Simulation summary

| Formula | Space group | System | observed | Theory | Remark | Result |
|---|---|---|---|---|---|---|
| LaAlGe (lanthanum aluminum germanide) | P-6m2, #187 | with the lattice vectors of LaGaGe | - | PBEsol+SOC | doubtful | density of states within about 0.2 eV of the Fermi energy 0.215 states/eV per atom |
| PbBr2 (plumbous bromide) | Cmce, #64 | under biaxial strain of -1% in the (001) plane | unstrained PbBr2 (Pnma): band gap 4.1 eV (8 K, two-photon excitation spectroscopy) | HSE06 | - | calculated minimum direct energy gap 3.292 eV |